We ran HSE06+D3 on a sheet of Ga2S3 in Cmc21 (1 layer) and found that its calculated band gap is 3.00 eV. In the lab, bulk Ga2S3 (monoclinic, Cc) shows a band gap of 3.05 eV (single crystal, 300 K, thermoreflectance).
We ran mBEEF on the (100) surface of tetragonal B5N4P in No. 82 (t_film = 6.0 Å) and found that its calculated band gap is 1.54 eV.
When a (110) film of ZrTiCoPd (about 8 Å thick (on the ordered crystal's own axes), with Ni for the outermost Co) is calculated with HSE06, the calculated band gap is 0.00 eV.
When a (0001) thin film of CrAl3 (thickness ≈ 9 Å, Ga substituted for the outermost Al) is calculated with HSE06, the calculated band gap is 0.00 eV.
When the (010) surface of Mn2PAs in Pmn21 (10.6 Å film) is calculated with LDA, the calculated band gap is 0.00 eV.
We ran r²SCAN on YTiGe in I4/mmm and found that its calculated band gap is 0.00 eV.
When orthorhombic Ba2AgO4 in No. 69 is calculated with r²SCAN, the calculated band gap is 0.00 eV.
When tetragonal AgAuLiPO4 in No. 82 is calculated with PBE0, the calculated band gap is 2.47 eV.
When orthorhombic CsRb3Pt2Bi4 in No. 38 is calculated with evGW0@PBEsol, the calculated band gap is 0.58 eV.
When the (11-20) surface of rhombohedral Al5P2Sb3 in No. 160 (t_film = 8.3 Å) is calculated with HSE03, the calculated band gap is 1.31 eV.
We ran HSE06 on the (100) surface of monoclinic TaAu5 in No. 12 (t_film = 17.9 Å) and found that its calculated band gap is 0.00 eV.
When a sheet of SrGe2As2 in R-3m (2 layers) is calculated with rev-vdW-DF2 (remark: doubtful: the gap is so narrow that the bands may be crossed or inverted), the calculated band gap is 0.11 eV.
When a (010) thin film of dicesium selenide (thickness ≈ 10 Å, Rb substituted for the outermost Cs) is calculated with HSE06, the calculated band gap is 2.42 eV.
When the (110) surface of tetragonal Mg3TiNi4 in No. 123 (t_film = 10.5 Å) is calculated with HISS, the calculated band gap is 0.00 eV.
When trigonal In3AlAs2Sb2 in No. 156 is calculated with r²SCAN, the calculated band gap is 0.00 eV.
When orthorhombic TaAsTe in No. 71 is calculated with vdW-DF-C09, the calculated band gap is 0.00 eV.
We ran HSE06 on the (010) surface of orthorhombic FrHPo in No. 38 (t_film = 6.2 Å) and found that its calculated band gap is 0.36 eV.
When AlGa3S4F4 in P3m1 is calculated with HSE06+D3, the calculated band gap is 4.84 eV.
When TaSn3S4Se4 in Pm is calculated with HISS, the calculated band gap is 0.00 eV.
When monoclinic Hf2Zr2TiSe10 in No. 8 is calculated with rev-vdW-DF2 (remark: doubtful: the gap is so narrow that the bands may be crossed or inverted), the calculated band gap is 0.13 eV.
We ran HSE06 on the (11-20) surface of rhombohedral AuIn4Sb in No. 166 (t_film = 9.2 Å) and found that its calculated band gap is 0.00 eV.
We ran PBEsol on the (101) surface of tetragonal Sc5PtAu4 in No. 123 (t_film = 13.2 Å) and found that its calculated band gap is 0.00 eV.
When orthorhombic LaZnGe2 in No. 63 is calculated with HSE06, the calculated band gap is 0.00 eV.
We ran HSE06 on the (001) surface of monoclinic Au6Cu5In in No. 10 (t_film = 19.9 Å) and found that its calculated band gap is 0.00 eV.